ScNiF6 [R-3], at 1.5 GPa
functional: DFT (r2SCAN)
(V − V_0)/V_0: -5.826 %

Mg2SeTe [P3m1], +6.75% shear strain between [0001] and [1-100]
functional: PET-MAD-S 1.6 (machine-learned potential)
E(ε) − E(0): 5.014 meV atom⁻¹
shear stress τ: 0.816 GPa

HgZn3S2Te2 [R3m]
functional: DFT (r2SCAN)
lowest optical-branch frequency at the BZ center (negative for an imaginary mode): 18.81 cm⁻¹

Zn2SnSe4 [P-42m]
functional: AM05
remark: doubtful: the gap is so narrow that the bands may be inverted
m_h* (harmonic average over directions): 0.167 m_e

Ba2AlTaO6 [Fm-3m]
functional: DFT (LDA)
average volume per atom: 12.2 Å^3/atom

YScCdAg [P4mm]
functional: HISS+SOC
density of states within about 0.2 eV of the Fermi energy: 0.493 states/eV per atom
average electron speed at the Fermi level: 5.369 10⁵ m/s

Y₂Fe₄Si₃Ge [Amm2], +1.2% biaxial strain in the (001) plane
functional: DFT (PBEsol)
average volume per atom: 14.9 Å^3/atom

Y3Co2Zn [P4/mmm]
functional: DFT (PBEsol)
magnetization M: 0.10 Bohr magnetons per atom

SnSi7 [P3m1], -0.8% uniaxial strain along [1-100]
functional: vdW-DF3-opt1
density of states within about 0.2 eV of the Fermi energy: 0.099 states/eV per atom

MoRu₃ [P6₃/mmc]
functional: SevenNet-l3i5 (machine-learned potential)
lowest optical-branch frequency at the BZ center (negative for an imaginary mode): 72.54 cm⁻¹

MgAg₂SiTe₄ [I-42m], -3% biaxial strain in the (100) plane, other dimensions held
functional: DFT (r2SCAN)
calculated band gap E_g: 1.09 eV

WPd3 [I4/mmm], at 10 GPa
functional: hybrid DFT (HSE06)
lowest optical-branch frequency at the BZ center (negative for an imaginary mode): 134.2 cm⁻¹

Sc₆In₃PN₂ [C2/m]
functional: PET-OMat-S (machine-learned potential)
formation energy from the elements: -1.08 eV per atom

Mg₂Hg₄Te₅Se [Cm]
functional: PET-OMat-S (machine-learned potential)
G_Hill: 13.60 GPa
VRH Young's modulus: 36.07 GPa
highest Γ-point phonon frequency of the simulation cell: 259.2 cm⁻¹
enthalpy of mixing ΔH_mix from the Imm2 end members MgHg₂Te₃ and MgHg₂Se₃: -5.066 meV atom⁻¹
Poisson's ratio (Hill): 0.326
polycrystalline longitudinal sound velocity: 2.905 km s⁻¹

CsInO₂ [R3m]
functional: TM
average volume per atom: 17.1 Å^3/atom

silver niobate (AgNbO₃) [R-3c]
functional: hybrid DFT (HSE06)
calculated direct band gap: 2.561 eV
measured: AgNbO3 (Pbcm): band gap = 2.8 eV (polycrystal, UV-vis absorption)

manganese(II) oxide (MnO) [P6₃mc]
functional: PBEsol+U+SOC
remark: not the ground state
magnetization M: 2.50 Bohr magnetons per atom

PbCd₃Se₂Te₂ [Cm]
functional: hybrid DFT (HSE06)
formation energy from the elements: -0.57 eV per atom

Ti₃N [R-3c]
functional: PET-MAD-S 1.6 (machine-learned potential)
formation energy from the elements: -1.09 eV per atom

BaSrCuO₂Se [I4/mmm], +1.5% biaxial strain in the (001) plane
functional: DFT (r2SCAN)
density of states within about 0.4 eV of the Fermi energy: 0.358 states/eV per atom
E(ε) − E(0): 5.405 meV atom⁻¹
⟨σ_∥⟩ (tension positive): 2.866 GPa

Co₄Rh [I4/m]
functional: SevenNet-l3i5 (machine-learned potential)
elastic stiffness coefficient c44: 150.9 GPa
Poisson's ratio (Hill): 0.334
polycrystalline longitudinal sound velocity: 5.646 km s⁻¹
S-wave velocity of the polycrystalline material: 2.820 km s⁻¹
Θ_D (elastic): 417.9 K

Cu₂SbTe [P-6m2]
functional: r²SCAN+SOC
average volume per atom: 20.0 Å^3/atom

TiCoGe [P6₃/mmc]
functional: PET-OMat-S (machine-learned potential)
formation energy from the elements: -0.54 eV per atom

Ge₂Te₃ [P-31m]
functional: sX-LDA
calculated band gap E_g: 0.00 eV